Calculated properties

NaAg₂SbS₄ [I4̄2m], (100) surface plane, t_film = 15.2 Å by LDA → electron affinity (EA) 4.76 eV
W3MoO12 [P4mm], neutral W vacancy (site 2 of 3), 32-atom cell by PW91 (remark: doubtful: the moment doesn't fit the electron count, so bands are partly filled on this k-mesh) → total spin moment per cell 1.875 Bohr magnetons, maximum atom-resolved spin moment 0.286 Bohr magnetons
HgSnCO [R3m], neutral V(Hg) center, calculated in a cell of 64 atoms by HSE06 (remark: doubtful) → total spin moment per cell 2 Bohr magnetons
CdHgZn2Se3S [Pm] by PBEsol → Voigt–Reuss–Hill shear modulus 20.40 GPa, VRH Young's modulus 54.80 GPa, maximum zone-centre vibrational frequency of the computational cell 259.6 1/cm, mixing energy relative to CdHgZn₂S₄ and CdHgZn₂Se₄ in the Pm structure 16.88 meV per atom
CoNiCu2Al6 [P3m1] by PBEsol → DOS near E_F (about ±0.4 eV) 0.237 states/eV per atom
Ni₂Cu₃ [R3̄m], (101̄1) surface plane, t_film = 4.4 Å by PBE → workfunction 4.75 eV
Ti₂GeSi₃ [C2], (100) surface plane, t_film = 6.4 Å by PBE → workfunction 4.23 eV
Co₄Pt₂Ni [C2/m] by MACE-MPA-0 (machine-learned potential) (remark: without LO-TO splitting) → highest-frequency Γ mode without LO–TO splitting 241 1/cm
B₂NP [R3m], (112̄0) surface plane, t_film = 8.7 Å by PBE → theoretical electronic band gap 0.21 eV
cubic Laves phase HfZn₂ by r²SCAN → DOS near E_F (about ±0.4 eV) 0.872 states/eV per atom
chromium monosilicide [P2₁3], (001) surface plane, t_film = 11.4 Å by LDA (remark: doubtful) → workfunction 4.65 eV [experimental value: CrSi (P213): work function = 3.47 eV (298 K)]
m-zirconia, H(O) center (3-fold site), 1-in-16 replacement by PBEsol → a-axis lattice constant 5.132 Å, lattice parameter b 5.201 Å, cell parameter along the c axis 5.307 Å, average distance from the dopant site to its 3 nearest neighbors 2.131 Å, relative variation of the volume per atom -0.137 %
SrCa₃Hg₂Sn₂ [P4̄m2] by BLYP → S-wave velocity of the polycrystalline material 2.036 km s⁻¹, Θ_D (elastic) 213.2 K
dicobalt carbide [Pnnm] by PBEsol → mean atomic volume 8.9 Å³ per atom [experimental value: volume = 9.38 Å³/atom (diffraction)]
PtPdNi₂ [Pmmm] by LDA → magnetic moment 0.47 μB/atom
GaAlPAs [Cm] by HSE06@PBE → theoretical electronic band gap 2.00 eV